## 3R-copper(I) gallium oxide
DD-r2SCANH results
calculated largest gap near EF: 2.861 eV
calculated E_LUMO − E_HOMO: 2.861 eV
experiment: band gap = 2.55 eV (powder, optical absorption)

## Sc2In2GaN5 (R-3m), neutral In-on-Sc antisite, 30-atom cell
MN12-SX results
calculated largest gap near EF: 2.280 eV
calculated E_LUMO − E_HOMO: 2.280 eV

## In2GaP3 (Pmn21)
hybrid DFT (HSE06) results
calculated largest gap near EF: 1.662 eV
calculated E_LUMO − E_HOMO: 1.662 eV

## orthorhombic ordered In0.25Al0.75N (Amm2, #38), V_Al⁰ center (site 1 of 2), simulation box of 32 atoms
DD-r2SCANH results
remark: doubtful: the moment doesn't fit the electron count, so bands are partly filled on this k-mesh
calculated largest gap near EF: 1.073 eV
calculated E_LUMO − E_HOMO: 0.000 eV
net magnetic moment of the simulation cell (spin only): 2 μB
largest local magnetic moment (spin contribution): 0.659 μB

## SrCaI4 (P2/m)
PBEsol+D3 results
calculated largest gap near EF: 3.447 eV
calculated E_LUMO − E_HOMO: 3.447 eV

## Ba2CdTe3 (Pnma), neutral Cd vacancy, 48-atom cell
hybrid DFT (HSE06) results
calculated largest gap near EF: 1.248 eV
net magnetic moment of the simulation cell (spin only): 2 μB
largest local magnetic moment (spin contribution): 0.497 μB

## triclinic CdHg5Te6 (P1, #1), Hg_Te⁰ center (site 6 of 6), simulation box of 24 atoms
hybrid DFT (HSE06) results
calculated largest gap near EF: 0.365 eV
calculated E_LUMO − E_HOMO: 0.365 eV

## trigonal Mg3Cd3STe5 (P3m1, #156)
hybrid DFT (HSE06) results
calculated largest gap near EF: 1.445 eV
calculated E_LUMO − E_HOMO: 1.445 eV

## rhombohedral Sc3GaO6 (R-3, #148), Hf_Sc center, 1 in every 12 substituted
DFT (r2SCAN) results
calculated largest gap near EF: 5.003 eV
calculated E_LUMO − E_HOMO: 0.000 eV

## In3Al2As5 (I-4m2)
hybrid DFT (HSE06) results
calculated largest gap near EF: 1.122 eV
calculated E_LUMO − E_HOMO: 1.122 eV

## MgCdZnO3 (C2/m), Ag substituting for Mg, 1 in 6
r2SCANh results
remark: doubtful
calculated largest gap near EF: 1.124 eV

## orthorhombic GeCu2O4 (Fddd, #70), W_Ge center, 1 in every 4 substituted
revPBE0 results
calculated largest gap near EF: 2.565 eV
calculated E_LUMO − E_HOMO: 0.726 eV
net magnetic moment of the simulation cell (spin only): 0.000 μB
largest local magnetic moment (spin contribution): 0.718 μB